Computed values

At the optPBE-vdW level, a neutral Zn-on-V antisite (7-fold site) in ZnV2O6 (Amm2) (36-atom cell) shows a computed E_gap (HOMO-LUMO) of 0.000 eV.
According to PBEsol, LaNiAs2 (lanthanum nickel arsenide) (P4/nmm) has a density of states within about 0.2 eV of the Fermi energy of 0.751 states/eV per atom.
According to r2SCAN, a (110)-oriented surface of YAlC (yttrium aluminum carbide) (Cmcm) (film thickness 6.5 Å) has a vacuum work function of 3.04 eV.
According to PBEsol, a (010)-oriented intermetallic MnFe3Co surface (Cmmm) (film thickness 9.9 Å) has a density of states within about 0.2 eV of the Fermi energy of 1.101 states/eV per atom, an electron spin polarization in an energy window around E_F of 9.14 % and a largest on-site spin moment of 2.765 μB.
According to r2SCAN+rVV10, AgCrTiS4 (P2/m) has a computed widest gap in the density of states around E_F of 0.292 eV and a computed E_gap (HOMO-LUMO) of 0.292 eV.
According to r2SCAN, a (100)-oriented LaMgNO surface (Pca2_1) (film thickness 5.7 Å) has an E_surf of 0.77 J m⁻².
At the PBEsol level, a (010)-oriented β-NaFeO2-type GeN2Zn surface (film thickness 12.8 Å) shows a computed lowest direct bandgap of 1.607 eV. When GeN2Zn (Pna21) is measured, the band gap is 3.4 eV (vapor-liquid-solid grown, photoluminescence).
At the MACE-MPA-0+D3(BJ) (machine-learned potential) level, a neutral I vacancy (site 1 of 3) in Sc2I3 (C2/m) (30-atom cell, Sc-rich) shows an E_f of 1.17 eV.
According to r2SCAN50, BaN2Si (I-42d) has a computed band gap of 6.05 eV. Experiment gives BaN2Si (Cmce) a band gap of 4.1 eV (powder, diffuse reflectance).
According to rVV10, I6LuSb (C2) has an E_form of -1.21 eV atom⁻¹.
At the MACE-MPA-0 (machine-learned potential) level, CaRuCoAs2 (calcium ruthenium cobalt arsenide) (I-4m2) shows an elastic stiffness c44 of 16.65 GPa, a polycrystalline Poisson's ratio ν (Hill average) of 0.307, a longitudinal wave velocity of the polycrystalline aggregate of 3.987 km/s, an aggregate shear-wave velocity V_S of 2.102 km/s and a θ_D from elastic constants of 268.6 K.
At the LDA level, germanium replacing aluminum (Ge_{Al}) in intermetallic Fe3Al (Fm-3m) (1 of 8 replaced) (remark: doubtful) shows a cell spin magnetic moment of 45.96 μB.
According to r2SCAN, cobalt replacing germanium (Co_{Ge}) in α-PbO2-type GeO2 (Pbcn) (1 of 8 replaced) has a substitutional energy of 3.33 eV.
According to PBEsol, the (110) surface of Mn2Fe3Co2 (C2/m) (7.6 Å film) has a magnetic moment of 1.92 μ_B/atom.
According to HISS, a film, in (001) orientation, of BCsH4 (around 14 Å in thickness, indices relative to the ordered structure's axes, outermost H exchanged for Cl) has a conduction band minimum below the vacuum level of 2.77 eV.
At the r2SCANh level, Sb substituting for S (next to 6 Sr) in Sr4PbS5 (I4/mmm) (1 in 25) (remark: doubtful: the run may have ended in a false, metastable or unconverged electronic or spin state) shows a computed widest gap in the density of states around E_F of 1.427 eV and a computed E_gap (HOMO-LUMO) of 0.000 eV.
At the PET-MAD-S 1.6 (machine-learned potential) level, ZnSn3Te4 (P4/mmm) shows a volume per atom of 30.3 A^3/atom.
According to MACE-MPA-0 (machine-learned potential), the (100) surface of Zn2Sn2GeO8 (C2/m) (5.2 Å film) has an E_surf of 0.27 J m⁻².
According to r2SCAN+SOC, a (100)-oriented surface of Ba2TiSe4 (barium titanium selenide) (I4/mmm) (film thickness 4.9 Å) (remark: doubtful: it includes the strain energy of another functional's geometry) has an E_surf of 0.33 J m⁻².
At the r2SCAN level, a (001)-oriented surface of Al2O3 (aluminum oxide) (P2_1/c) (film thickness 7.5 Å) shows a conduction band minimum below the vacuum level of 3.75 eV. In experiments on Al2O3 (amorphous), the electron affinity is 3 eV.
According to r2SCAN, a (110)-oriented intermetallic V5CoPt4 surface (P4/mmm) (film thickness 7.5 Å) has an average nearest-neighbor distance of 2.532 Å, a film thickness measured between the outermost atomic centers of 5.683 Å and a min. internuclear distance of 2.329 Å.
According to PET-MAD-S 1.6 (machine-learned potential), In4TeS3 (Fmm2) has an E_form of -0.52 eV atom⁻¹.
According to TPSS, intermetallic Pt2Co5Al7 (P2/m) (remark: doubtful: it includes the strain energy of another functional's geometry) has an E_form of -0.70 eV atom⁻¹.
At the PBEsol level, chromium replacing indium (Cr_{In}) in damiaoite (In2Pt) (1 of 16 replaced) (remark: doubtful: a missing or small moment may come from starting with too little spin, or none) shows a density of states within about 0.4 eV of the Fermi energy of 0.562 states/eV per atom.
According to WC, a neutral vacancy on the yttrium sublattice (V_{Y}) in Fe2GePY (I4mm) (supercell size: 25 atoms) (remark: doubtful: the average over energy may be far from the value at the Fermi level itself, and can even change the other way) has a density of states within about 0.4 eV of the Fermi energy of 0.780 states/eV per atom.
According to r2SCAN, a (010)-oriented intermetallic MoPt5 surface (Cmmm) (film thickness 11.8 Å) has an average nearest-neighbor distance of 2.709 Å, a film thickness measured between the outermost atomic centers of 9.664 Å and a min. internuclear distance of 2.687 Å.
At the PBEsol level, Br2ClI3Rb2W (Cm) shows a density of states within about 0.4 eV of the Fermi energy of 0.790 states/eV per atom, a Hill-averaged shear modulus G_H of 5.29 GPa, an E_Hill of 13.85 GPa, a highest Gamma-point phonon wavenumber of the calculated cell of 303.8 cm-1, a polycrystalline Poisson's ratio ν (Hill average) of 0.310 and a longitudinal wave velocity of the polycrystalline aggregate of 1.962 km/s.
At the r2SCAN level, Hf2TiVMo8 (P-4m2) shows a ρ_calc of 9.832 g/cc, an average nearest-neighbor distance of 2.777 Å, a cell parameter a of 5.270 Å, a unit cell dimension c of 7.439 Å, an average distance d_avg from V to the 16 nearest atoms of 3.117 Å and an average distance d_avg from Hf to the 16 nearest atoms of 3.123 Å.
At the r2SCAN+SOC level, the (110) surface of YNb2Ru3 (P4/mmm) (6.7 Å film) shows a vacuum work function of 4.07 eV.
According to r2SCAN, HfTi2Cu4Si4 (hafnium titanium copper silicide) (Imm2) has a volume per atom of 13.9 A^3/atom.
At the PBEsol level, a (10-11)-oriented intermetallic Ca4Pt3 surface (R-3m) (film thickness 12.4 Å) shows an E_surf of 0.93 J m⁻².
According to r2SCAN+rVV10, silicon replacing germanium (Si_{Ge}) (5-fold site) in Fe2Ge3 (iron germanide) (P-4c2) (1 of 24 replaced) (remark: doubtful: it includes the strain energy of another functional's geometry) has a substitutional energy of -0.44 eV.